Q: What does PET-OMAD-S (machine-learned potential) give for MgZr2ScRu2 (P4/mmm, #123)?
A: The average volume per atom is 18.2 Å³/atom.

Task: estimate the EAM (force field) result for hcp Ru (+1.6% biaxial strain parallel to (0001), zero out-of-plane strain).
Answer: min. optical phonon freq. at Γ (imag. as negative) 184.9 cm^-1

Task: estimate the PBEsol result for FeNi9Zn2 (P4/mmm, #123) (-3% biaxial strain parallel to (001), zero out-of-plane strain).
Answer: average DOS within approximately ±0.4 eV of the Fermi level 1.016 states/eV per atom, degree of spin polarisation around EF -27.76 %, maximum local spin moment 2.509 μ_B, total energy per atom referenced to zero strain 29.71 meV/atom and mean in-plane stress (negative in compression) -15.80 GPa

Q: What does r2SCAN give for ordered Sn0.125Si0.875 (P-4m2, #115)?
A: The average volume per atom is 21.7 Å³/atom.

Task: estimate the PBEsol+D3(BJ) result for C28H18N2O2 (P2_1/c, #14) (under 3 GPa pressure).
Answer: calculated lowest direct bandgap 0.158 eV
Experimentally, C28H18N2O2 (P21/c) has an optical gap of 1.7 eV (film, UV-vis absorption edge).

Task: estimate the HSE06 result for Mg2Pt2ZnIn (P-4m2, #115) (under 4 GPa pressure).
Answer: average volume per atom 19.2 Å³/atom

Q: What does PBEsol give for Sn2As2Se5 (P-3m1) (P-3m1 order with 0% unlike pairs)?
A: The calculated band gap Eg is 0.00 eV.

Task: estimate the r2SCAN result for FeInO4 (I4_1md, #109).
Answer: ΔHf -1.31 eV per atom